LaAgBiSb (space group #129)
functional: r²SCAN+SOC
volume per atom: 27.8 Å³ per atom

CaFe2Ag3Al6 (space group #191)
functional: PBE
volume per atom: 17.0 Å³ per atom

MgSc2O4 (space group #139)
functional: MACE-MPA-0 (machine-learned potential)
volume per atom: 11.1 Å³ per atom

Sr2ZrTiO6 (space group I4/m), -1% uniaxial strain along [001]
functional: rigid-ion Morse (force field)
volume per atom: 13.1 Å³ per atom

ordered Ta0.5Nb0.5VO5 (space group #6)
functional: r²SCAN
volume per atom: 13.0 Å³ per atom

Cd3Bi2 (space group #224)
functional: PBEsol
volume per atom: 32.7 Å³ per atom

Mn2RuPtSb2 (space group #31)
functional: PBEsol
volume per atom: 16.9 Å³ per atom

rock-salt ScS (space group #225), +3% biaxial strain in the (111) plane
functional: PBEsol
volume per atom: 17.5 Å³ per atom
experiment: unstrained ScS (Fm-3m): volume 17.23 Å³/atom (diffraction)